Calculated properties

DFT (PBE) run on wurtzite InSb finished: crystallographic density Dx = 5.421 g cm⁻³, average nearest-neighbor distance ⟨dNN⟩ = 2.863 angstrom, a = 4.668 angstrom, c-axis length = 7.681 angstrom, mean bond length between the Sb site and its 4 nearest neighbours = 2.866 angstrom; vs measured: InSb (F-43m): density 5.775 g/cm³ (298 K); InSb (P63mc): a = 4.571, c = 7.522 Å (nanostructure, X-ray diffraction)
DFT (PBEsol) run on Co (Fm-3m) finished: crystallographic density Dx = 9.447 g cm⁻³, average nearest-neighbor distance ⟨dNN⟩ = 2.447 angstrom, a = 3.460 angstrom, minimum nearest-neighbour distance for Co = 2.447 angstrom; vs measured: density 8.7 g/cm³ (β, 293 K), a = 3.554 Å (fcc, powder, in Co-W compact annealed at 800 C, X-ray diffraction)
DFT (PBE) run on CuLi2Mn3O8 (No. 166) (remark: doubtful) finished: crystallographic density Dx = 4.372 g cm⁻³, average nearest-neighbor distance ⟨dNN⟩ = 1.928 angstrom, a = 5.756 angstrom, c-axis length = 14.70 angstrom, mean bond length between the Cu site and its 6 nearest neighbours = 2.072 angstrom
DFT (PBEsol) run on CHfN2Nb2 (No. 139) finished: crystallographic density Dx = 10.18 g cm⁻³, average nearest-neighbor distance ⟨dNN⟩ = 2.204 angstrom, a = 3.152 angstrom, c-axis length = 13.28 angstrom, mean bond length between the Nb site and its 6 nearest neighbours = 2.223 angstrom
DFT (PBEsol) run on Ag9In2Sn (P2/m) finished: crystallographic density Dx = 10.21 g cm⁻³, average nearest-neighbor distance ⟨dNN⟩ = 2.905 angstrom, angle β between the conventional lattice vectors a and c = 108.3 degrees
DFT (PBE) run on rock-salt HfN (Fm-3m), -1.6% biaxial strain in the (001) plane finished: crystallographic density Dx = 14.07 g cm⁻³, average nearest-neighbor distance ⟨dNN⟩ = 2.231 angstrom, shortest N–neighbor distance in the first coordination shell = 2.231 angstrom, distance from N to its farthest first-shell neighbor = 2.281 angstrom, εzz (z normal to the (001) plane) = 0.622 %; vs measured: unstrained HfN (fcc, Fm-3m): density 13.84 g/cm³ (theoretical density)
DFT (PBE) run on O5SiW (No. 6) finished: crystallographic density Dx = 4.935 g cm⁻³, average nearest-neighbor distance ⟨dNN⟩ = 1.746 angstrom, a = 5.107 angstrom, b-axis length = 3.290 angstrom, c-axis length = 6.330 angstrom, angle β between the conventional lattice vectors a and c = 112.6 degrees
DFT (r2SCAN) run on CNTi2 (No. 12) finished: crystallographic density Dx = 5.141 g cm⁻³, average nearest-neighbor distance ⟨dNN⟩ = 2.124 angstrom, a = 9.578 angstrom, b-axis length = 4.284 angstrom, c-axis length = 6.062 angstrom, angle β between the conventional lattice vectors a and c = 108.4 degrees
DFT (PBEsol) run on AlGa3N4 (Cc) finished: crystallographic density Dx = 5.446 g cm⁻³, average nearest-neighbor distance ⟨dNN⟩ = 1.917 angstrom, a = 6.325 angstrom, b-axis length = 10.96 angstrom, c-axis length = 6.035 angstrom, angle β between the conventional lattice vectors a and c = 121.6 degrees
DFT (PBEsol) run on S5SbTa (No. 107) finished: crystallographic density Dx = 3.347 g cm⁻³, average nearest-neighbor distance ⟨dNN⟩ = 2.351 angstrom, a = 6.059 angstrom, c-axis length = 12.52 angstrom, mean bond length between the S site and its 2 nearest neighbours = 2.568 angstrom
PBE+D3(BJ) run on ordered SnSSe0.5Te0.5 (No. 156), P3m1 ordered phase, 30% dissimilar pairs finished: crystallographic density Dx = 5.610 g cm⁻³, average nearest-neighbor distance ⟨dNN⟩ = 2.693 angstrom, a = 3.799 angstrom, c-axis length = 24.07 angstrom
DFT (PBE) run on BaPbTiSnO6 (Aem2) finished: crystallographic density Dx = 6.614 g cm⁻³, average nearest-neighbor distance ⟨dNN⟩ = 2.063 angstrom, a = 7.831 angstrom, b-axis length = 7.838 angstrom, c-axis length = 9.932 angstrom